Simulation summary

Compound  Symmetry  Case  Theory  Remark  top zone-centre optical mode [cm-1]  measured
hafnium monosilicide  Cmmm  -  PET-OMAD-S (machine-learned potential)  without LO-TO splitting  331  -
niobium disulfide  P3̄m1  -  DFT-LDA  without LO-TO splitting  406  NbS2 (3-layer polytype, R3m): highest zone-centre phonon 450 cm⁻¹ (Raman spectroscopy)
Al₂BiLaO₆  I4̄2m  -  MACE-MPA-0 (machine-learned potential)  without LO-TO splitting  711  -
Cd4STe3  Pmm2  -  SevenNet-l3i5 (machine-learned potential)  without LO-TO splitting  229  -
Ba₃GaO₇P  P6₃mc  -  SevenNet-0 (machine-learned potential)  without LO-TO splitting  1062  -
NbO₆Pb₂Y  Fm3̄m  in the Ba₂YNbO₆ lattice  DFT (PBEsol)  without LO-TO splitting  798  -
ordered PbS₀.₅Se₀.₅  R3̄m  ε_biax = +3% in the (112̄0) plane, all other strains zero  PET-OMAD-S (machine-learned potential)  without LO-TO splitting  170  -
Al₃AsP₂  Imm2  (001) in-plane biaxial strain of +0.8%  DFT-LDA  without LO-TO splitting  433  -